Calculated properties

We ran PBEsol on AgCrZrSe4 (space group P2/m) (remark: doubtful: it includes the strain energy of another functional's geometry) and found that its formation energy per atom is -0.71 eV atom⁻¹.
We ran rev-vdW-DF2 on trigonal WZrSeTe₃ (space group P3m1) and found that its lattice constant a is 3.657 angstrom, its lattice constant c is 13.73 angstrom, its ρ is 7.693 g/cm^3, its avg. NN distance rNN is 2.754 angstrom, its shortest center-to-vertex distance in the Te coordination polyhedron is 2.758 angstrom and its maximum distance from Te to its first-shell neighbors is 2.911 angstrom.
When rhombohedral TaCu (space group R3̄m) (+0.75% (0001) biaxial strain) is calculated with PBEsol, the lattice strain perpendicular to the (0001) planes is -0.475 %.
When monoclinic GaAl₇N₈ (space group Cm) is calculated with HSE06@PBE, the theoretical band gap is 5.19 eV.
When rhombohedral MgCdHfGeO₆ (space group R3) is calculated with HSE06@PBE, the theoretical band gap is 4.70 eV.
When orthorhombic HfTa₂Nb₂N₅ (space group Amm2) is calculated with PBEsol, the formation energy per atom is -1.28 eV atom⁻¹.
We ran PET-MAD-S 1.6 (machine-learned potential) on trigonal GaAlAs₂ (space group P3m1) (remark: without LO-TO splitting) and found that its ω_max(Γ) is 361 cm⁻¹.
We ran PW91 on TiNbO4 (space group I-4m2) (+1.6% biaxial strain in the (001) plane) and found that its net magnetization is 0.10 μB/atom.
When Re3Co3Pt2 (space group Amm2) is calculated with PET-OMat-S (machine-learned potential), the V/N is 13.7 Å³/atom.
When cubic V₆AlSb (space group Pm3̄) (-1.5% (111) biaxial strain) is calculated with PET-OMat-S (machine-learned potential), the energy difference ΔE with respect to the unstrained lattice is 2.375 meV per atom and the mean in-plane stress (negative in compression) is -2.015 GPa.
We ran HSE06@PBE on trigonal InGa₃Al₂As₆ (space group P3m1) (+0.5% (112̄0) biaxial strain) and found that its theoretical band gap is 0.97 eV.
We ran PBE+D3(BJ) on WMo3S8 (space group Imm2) (+3.6% shear strain between [100] and [001]) (remark: doubtful) and found that its me* is 0.59 m_0.
We ran LDA on triclinic SnSeS (space group P1) (+0.5% (001) biaxial strain) and found that its V/N is 23.2 Å³/atom.
When monoclinic ScAlO₃ (space group C2/m) is calculated with WC, the me* is 1.33 m_0.
When monoclinic Bi₄PO₄Cl (space group C2/m) is calculated with PBEsol, the incompressibility is 68 GPa.
When an isolated sheet of ZrSnS₄ (uniaxially strained in-plane by +2.4%, normal to a shortest lattice vector, remaining dimensions unchanged) is calculated with PBEsol, the ionization potential (IP) is 6.52 eV.
When cubic SnO₂ (space group Fd3̄m) is calculated with PBEsol (remark: doubtful: it includes the strain energy of another functional's geometry), the formation energy per atom is -1.00 eV atom⁻¹. Measurements on SnO2 (tetragonal, P42/mnm) find a formation enthalpy of -580.7 kJ/mol (298 K).
When SrAl2PbO6 (space group P4/mmm) (at 1.5 GPa) is calculated with PBEsol, the density of states within about 0.2 eV of the Fermi energy is 0.549 states/eV per atom.
We ran PBEsol on tetragonal Mn₂ReCSn (space group P4/mmm) (+1% (001) biaxial strain) and found that its lattice strain perpendicular to the (001) planes is -0.379 %.
When SnWO5 (space group I4mm) (at 10 GPa) is calculated with r2SCAN, the V/N is 17.0 Å³/atom.
When orthorhombic SrPdGa₃ (space group Cmcm) (+1% [100] uniaxial strain) is calculated with r2SCAN, the V/N is 20.2 Å³/atom.
We ran PBEsol on CuAu-I-type Ga₂SbAs (-1.6% (100) biaxial strain) (remark: without LO-TO splitting) and found that its ω_max(Γ) is 253 cm⁻¹.
When an isolated sheet of TaWSe₄ is calculated with PBE, the density of states within about 0.2 eV of the Fermi energy is 0.535 states/eV per atom.
When SnGeS2 (space group Pmn21) is calculated with PBEsol0, the theoretical Eg (direct) is 2.424 eV.
When AlGaN2 (space group P-6m2) is calculated with PBEsol+D3(BJ), the V/N is 14.4 Å³/atom.
When cubic ZrN (-1.2% (001) biaxial strain) is calculated with r2SCAN, the V/N is 11.8 Å³/atom. When unstrained ZrN (Fm-3m) is measured, the volume is 11.99 Å³/atom (diffraction).
When hexagonal Ba₂Cu₂PSb (space group P6̄m2) (+1% (0001) biaxial strain) is calculated with PBEsol, the lattice strain perpendicular to the (0001) planes is -0.956 %.
We ran LDA on hexagonal BaSrTi₂S₆ (space group P6̄m2) (remark: doubtful) and found that its density of states within about 0.2 eV of the Fermi energy is 0.234 states/eV per atom.
We ran PBEsol on hexagonal ScInO₃ (space group P6₃/mmc) (at 3 GPa) and found that its lattice constant a is 3.464 angstrom, its lattice constant c is 12.11 angstrom, its ρ is 5.483 g/cm^3, its avg. NN distance rNN is 2.091 angstrom, its shortest center-to-vertex distance in the O coordination polyhedron is 2.000 angstrom and its maximum distance from O to its first-shell neighbors is 2.191 angstrom.
When cubic Cu₂O (space group Pn3̄m) is calculated with PBEsol, the lowest Γ-point phonon frequency excluding acoustic modes (imaginary reported as negative) is 60.55 cm⁻¹.
When trigonal TaSi₂CGe₂ (space group P3m1) (-4.5% (0001) biaxial strain) is calculated with PBEsol, the density of states within about 0.4 eV of the Fermi energy is 0.408 states/eV per atom.
We ran PBE on an isolated sheet of InTeI (uniaxial strain εxx = +1.5%, x ∥ shortest lattice vector) and found that its lattice constant a is 7.964 angstrom, its b-axis length is 8.521 angstrom, its avg. NN distance rNN is 2.786 angstrom, its vertical distance between the top and bottom atoms is 5.029 angstrom, its shortest center-to-vertex distance in the Te coordination polyhedron is 2.849 angstrom and its maximum distance from Te to its first-shell neighbors is 2.894 angstrom.